Crystal & Symmetry & Case & Method & Remark & Result & lab value \\
\hline
O$_6$SnTa$_2$ & C2/m, no. 12 & - & r2SCAN meta-GGA & - & volume 14 Å³/atom & O6SnTa2 (Cc): volume = 12.85 Å³/atom (diffraction) \\
BeZnGe2As4 & I-42m & (100) surface, 5.5 Å film & HSE06 hybrid DFT & doubtful: it includes the strain energy of another functional's geometry & surface energy 0.9 J/m2 & - \\
Cd$_3$HgSeTe$_3$ & P3m1, no. 156 & P$_\text{Te}$ (next to 4 Cd), 1 out of 12 & PET-MAD-S 1.6 (machine-learned potential) & - & substitution energy 1.3 eV & - \\
As$_2$BGa$_2$Sb (100) & Imm2, no. 44 & film thickness 9.7 Å & HSEsol+SOC & - & ionization energy 5.4 eV & - \\
BaGaZn & P$\bar{6}$m2, no. 187 & neutral v$_\text{Ga}$, supercell size: 24 atoms & DFT (PBEsol) & - & density of states within about 0.4 eV of the Fermi level 0.823 states/eV per atom & - \\
C15 Cr$_2$Ta & - & Sc$_\text{Ta}$, 1 out of 8 & LAK & doubtful: it includes the strain energy of another functional's geometry & substitution energy 0.7 eV & - \\
GeMgN$_2$ (110) & I$\bar{4}$2d, no. 122 & film thickness 5.0 Å & r2SCAN meta-GGA & - & electron affinity 3.4 eV & - \\
Se$_2$Ta & P$\bar{6}$m2, no. 187 & S$_\text{Se}$ (site 1 of 4), 1 out of 24 & r2SCAN+D3(BJ) & - & density of states within about 0.4 eV of the Fermi level 0.635 states/eV per atom & - \\
ClOPu & P4/nmm, no. 129 & - & DFT (PBEsol) & - & lattice constant a 3.926 Å; lattice constant c 6.686 Å; density 9.525 g/cm³; mean distance to the nearest neighbour 2.537 Å; mean distance from Cl to its 18 nearest neighbours 3.354 Å & a = 4.012, c = 6.782 Å (tetragonal), density = 8.81 g/cm³ (tetragonal, 293 K) \\
InPt$_2$Sr$_2$ & C2/c, no. 15 & - & HSE06 hybrid DFT & - & calculated band gap 0.0 eV & - \\
Ni5Si & Pmmn & neutral Ni vacancy (site 2 of 3), 24-atom cell & HSE06 hybrid DFT & - & density of states within about 0.4 eV of the Fermi level 0.306 states/eV per atom; spin polarisation near the Fermi level -27.90 %; net spin moment of the cell 11.59 μB; largest spin moment on one atom 0.868 μB & - \\
Ca$_2$Pd$_6$Sb$_3$ & P$\bar{6}$2m, no. 189 & - & v2-sregTM & - & density of states within about 0.4 eV of the Fermi level 0.387 states/eV per atom & - \\
C$_6$Hf$_4$NbTi & P3m1, no. 156 & N$_\text{C}$ (site 1 of 6), 1 out of 24 & r2SCAN-L & - & density of states within about 0.4 eV of the Fermi level 0.190 states/eV per atom & - \\
Al$_2$CTa$_3$ & P4$_1$32, no. 213 & - & r2SCAN+rVV10+SOC & doubtful: it includes the strain energy of another functional's geometry & formation energy -0.5 eV/atom & - \\
CrB4 & Pnnm & (001) surface, 7.1 Å film & r2SCAN+rVV10 & - & density of states within about 0.2 eV of the Fermi level 0.254 states/eV per atom; spin polarisation near the Fermi level -33.63 %; largest spin moment on one atom 1.300 μB & - \\
Br$_6$HgRbSc (11$\bar{2}$0) & P312, no. 149 & film thickness 14.1 Å & HSEsol & - & calculated smallest direct gap 3.527 eV & - \\
Ag$_7$Ba$_2$Mg & P$\bar{4}$m2, no. 115 & Ca$_\text{Mg}$, 1 out of 4 & optPBE-vdW & - & density of states within about 0.4 eV of the Fermi level 0.403 states/eV per atom & - \\
monoclinic LaO$_4$V & - & Ru$_\text{V}$, 1 out of 4 & HSE06 hybrid DFT & - & lattice constant a 6.763 Å; lattice constant b 7.319 Å; lattice constant c 8.301 Å; mean distance from the doped site to its 4 nearest neighbours 1.817 Å; change in volume per atom 1.112 % & - \\
beta′-MoO$_3$ & - & Rh$_\text{Mo}$ (site 2 of 2), 1 out of 8 & HSE06 hybrid DFT & doubtful: the cell isn't fully relaxed & calculated widest gap near the Fermi level 2.067 eV; calculated gap between filled and empty levels 2.067 eV; net spin moment of the cell 3 μB; largest spin moment on one atom 0.880 μB & undoped MoO3 (Pnma): optical gap = 3.1 eV (commercial sample, approximate, optical absorption edge) \\
Co$_2$NiPdTe$_6$ & R3, no. 146 & - & DFT (PBEsol) & - & lattice constant a 6.750 Å; lattice constant c 15.80 Å & - \\
Ti3Rh2Pd & P4/mmm & (101) surface, 11.2 Å film & HSE06 hybrid DFT & doubtful: it includes the strain energy of another functional's geometry & surface energy 1.9 J/m2 & - \\
FInO$_3$Se & P$\bar{1}$, no. 2 & - & DFT (PBEsol) & - & hole mass (harmonic mean over directions) 1.797 m_e; shear modulus (Hill average) 24.84 GPa; Young's modulus (Hill average) 63.06 GPa; Poisson's ratio (Hill average) 0.269; longitudinal speed of sound in a polycrystal 3.917 km/s & - \\
As$_3$GaIn$_4$Sb$_2$ (010) & Cm, no. 8 & film thickness 6.6 Å & DFT (PBEsol) & - & calculated band gap 0.2 eV & - \\
As$_3$Ca$_2$Rh$_4$Ti & P$\bar{4}$m2, no. 115 & neutral Rh$_\text{i}$, supercell size: 30 atoms & r2SCAN+SOC & - & density of states within about 0.4 eV of the Fermi level 0.532 states/eV per atom & - \\